Simulation summary

| Formula | Space group | Case | Method | Remark | Computed band gap E_g [eV] | measured |
|---|---|---|---|---|---|---|
| C₃₁H₂₇NO | P1 | - | DD-RSH-CAM | - | 4.30 | - |
| AgAuGa2S8 | P-1 | - | HSE | - | 0.00 | - |
| AlHfInMgO₆ | R3 | - | HSE | - | 5.43 | - |
| Ti-Ta-Fe-Co compound TiTaFeCo | F4̄3m | -2% (001) biaxial strain | r²SCAN | - | 0.00 | - |
| C7H8S | P21 | - | rVV10 | - | 3.39 | - |
| AuVS₂ (gold vanadium sulfide) | R3̄m | pressure: 15 GPa | DFT-LDA | - | 0.00 | - |
| LuTaO4 | I41/amd | - | vdW-DF-C09 | - | 4.29 | - |
| C₈H₆N₂O₂S₄ | P1̄ | - | r²SCANh | - | 1.80 | - |
| bismuth orthoniobate | Cmc2₁ | - | r²SCANh | - | 3.46 | BiNbO4 (Pnna): optical gap 3.08 eV (at an unstated temperature, by diffuse reflectance, on a polycrystal) |
| Ag₄S₆SeTeTl₄ | P1 | under uniaxial strain of +3.6% in the [001] direction, other dimensions fixed | HSE | - | 0.25 | - |
| CdGe₅O₆ | - | 2D form | r²SCAN | - | 1.51 | - |
| C₄Cl₃CoO₄Si | R3 | under uniaxial strain of +1.5% in the [112̄0] direction, other dimensions fixed | DD-PBE0 | - | 7.49 | - |
| Cd₃MgSe₂Te₂ | P3m1 | - | GGA-PBEsol | - | 0.48 | - |
| PbHgSe2 | Pmc21 | - | DFT-LDA | - | 0.90 | - |
| MoS₂Se₄W₂ | P3m1 | - | mTASK | - | 0.83 | - |
| Au5NiSb | P4/mmm | on the lattice of Au5NiAs | LDA (VWN) | - | 0.00 | - |
| Al₃As₂Sb | P3̄m1 | P3m1-ordered, unlike-pair fraction 17% | r²SCAN | - | 0.00 | - |
| Ti-Cu-Al compound TiCu₂Al₄ | R3̄m | in the TiPt₂Al₄ lattice | PBEsol+DMFT | - | 0.00 | - |
| Sb4SeTe5 | Imm2 | - | HSE | - | 0.00 | - |
| LiCd2GaS4 | I-4 | - | HSEsol | - | 2.88 | - |
| Sc-Ni-Ga compound Sc₅Ni₄Ga | P4/mmm | - | GGA-PBEsol | - | 0.00 | - |
| As₂Ru₂SeTe | P1̄ | pressure: 6 GPa | GGA-PBEsol | - | 0.73 | - |
| NbW7 | P4/mmm | at 12 GPa | GGA-PBEsol | - | 0.00 | - |
| alpha-ditantalum carbide | - | - | GW (G0W0@PBEsol) | - | 0.00 | band gap 0 eV (a metal, no gap) |
| C₂H₄N₂S₂ | P2₁/c | - | HSE06+D3(BJ) | - | 3.09 | - |
| SnZrO₃ (tin zirconium oxide) | P4mm | under uniaxial strain of +1% in the [110] direction, other dimensions fixed | rSCAN | - | 1.57 | - |
| HfPtS₄ (hafnium platinum sulfide) | I4₁md | - | r²SCAN-L | - | 0.00 | - |
| Mo2V2STe7 | P3m1 | +0.5% uniaxial strain along [0001] | PBEsol+DMFT | - | 0.00 | - |
| S₂Se₄Ti₂Zr | P3m1 | - | r²SCAN+D3(BJ) | doubtful: the gap is so narrow that the bands may be crossed or inverted | 0.08 | - |
| B₂CPu | R3̄m | +3% (101̄0) biaxial strain | GGA-PBEsol | - | 0.00 | unstrained B2CPu (R-3m): band gap 0 eV (a metal, no gap) |
| SrMoW5S8 | P1 | - | DFT-LDA | - | 0.00 | - |
| Rh-Cu-Al compound Rh₄CuAl₅ | P4/mmm | +1.2% (001) biaxial strain | HSE | - | 0.00 | - |